Calculations on yttrium oxytelluride in I4/mmm, no. 139 with r2SCAN+rVV10 yield a volume of 19 Å³ per atom.
With r2SCAN+rVV10, without spin-orbit coupling, at 300 K, we obtain for BeCdTe2 in Pna2_1, no. 33 a density-of-states mass of the electrons of 1.27 mₑ and a density-of-states mass of the holes of 0.89 mₑ.
Calculations on NiZr3O in Cmcm, no. 63 with DFT-r2SCAN yield a formation energy of -1.4 eV per atom.
Calculations on a (001)-oriented In2P3N7 surface in C2/c, no. 15 with DFT-r2SCAN yield an ionization energy of 6.4 eV.
With DFT-HSE06, we obtain for Zn2NBr in Pnma, no. 62 a calculated least direct gap of 3.31 eV, a calculated band gap with spin-orbit coupling of 3.28 eV, a density of 5.07 g/cm³ and an energy above competing phases of -62 meV/atom. As measured, Zn2NBr (Pna21) has a band gap of 3.28 eV.
With DFT-r2SCAN, we obtain for the (101) surface of BaNd4Os5Si15 in I4 a surface energy of 1.5 J/m².
With DFT-HSE06, we obtain for GaMgON in Pca2_1, no. 29 a calculated least direct gap of 3.44 eV.
With DFT-r2SCAN, we obtain for B27-titanium monoboride a mean surface energy of the equilibrium shape of 3.06 J/m², a share of the equilibrium shape on its main form of face of 24 %, a flatness of the equilibrium shape of 1.01, an elongation of the equilibrium shape of 1.06, a sphericity of the equilibrium shape of 0.95 and a formation energy of a 5 nm particle of -0.637 eV per atom.
Calculations on Al4Nd5Ca2NaO16 in Pmm2, no. 25 with DFT-r2SCAN yield a volume of 12 Å³ per atom.
Calculations on PdSiSe in P2_13, no. 198 with DFT-r2SCAN yield a formation energy of -0.4 eV per atom.
Calculations on Sn4GaMg2Cu9Te16 in P-4, no. 81 with r2SCAN+rVV10 yield a formation energy of -0.3 eV per atom.
With r2SCAN+rVV10, we obtain for the (001) surface of KBi3O3SIF in P21/m a surface energy of 0.1 J/m².
With DFT-r2SCAN, we obtain for Ti3Hg2C2 in R-3m a bulk modulus of 135 GPa.
Calculations on a (112)-oriented yttrium oxytungstate surface in P2_12_12_1, no. 19 with DFT-r2SCAN (remark: from the mean of two faces 0.5 eV apart; about 0.4 eV less on a face of like energy) yield a semilocal electron affinity of 3.31 eV and a semilocal ionisation energy of 7.30 eV.
Calculations on ScGeTe3 in R-3, no. 148 with DFT-HSE06 yield a calculated band gap of 1.1 eV.
With DFT-r2SCAN, we obtain for Ni3Th3Sb4 in P-4m2, no. 115 a density of 9.71 g/cm³, an energy above competing phases of 309 meV/atom, a cohesive energy of 4.86 eV/atom and a states at Fermi level of 0.48 per eV per atom.
Calculations on a (210)-oriented lanthanum disilicide surface in P4_332, no. 212 with DFT-r2SCAN yield a surface energy of 0.7 J/m².
Calculations on Au6Co3Mn11 in P4mm, no. 99 with DFT-r2SCAN yield a volume of 15 Å³ per atom.
Calculations on AlLa3O6 in Cmc2_1, no. 36 with r2SCAN+U, at the ground state's structure yield an estimated depth of Ce³⁺'s 5d level below the conduction band of 0.50 eV.
With r2SCAN+U, we obtain for tetragonal perovskite SnTiO3 in P4mm, no. 99 a bulk modulus of 75 GPa. In the lab, SnTiO3 (R-3) shows a bulk modulus of 23 GPa (synchrotron powder diffraction in a diamond anvil cell to 19 GPa).
Calculations on Zn4HgTeSe4 in Imm2, no. 44 with r2SCAN+rVV10 yield a calculated band gap of 0.6 eV.
Calculations on V2SnBr6 in P-31c, no. 163 with r2SCAN+rVV10, for its lowest face yield a surface energy of 0.22 J/m² and an ionisation energy of the face of 4.90 eV.
Calculations on Sc8Cs2Ge4N3 in I4/mmm, no. 139 (ISPIN = 1) with DFT-r2SCAN yield a volume of 22 Å³ per atom.
With DFT-r2SCAN, we obtain for PdOsSbTe3 in P21 a bulk modulus of 101 GPa.